monoclinic AgGa$_{4}$Al$_{3}$ in C2/m, #12 | DFT-PBEsol | average volume per atom 17.3 Å3/atom
Lu5Ir2 in C2/c | MACE-MPA-0 (machine-learned potential) | average volume per atom 24.6 Å3/atom; vs expt.: volume = 23.72 Å³/atom (diffraction)
orthorhombic ordered Ta$_{0.5}$Nb$_{1.5}$Ga in Amm2, #38 | DFT-r2SCAN | average volume per atom 17.1 Å3/atom
monoclinic Pd$_{2}$Co$_{2}$Ni$_{2}$SiGe$_{2}$ in Pm, #6 | DFT-PBEsol | average volume per atom 12.4 Å3/atom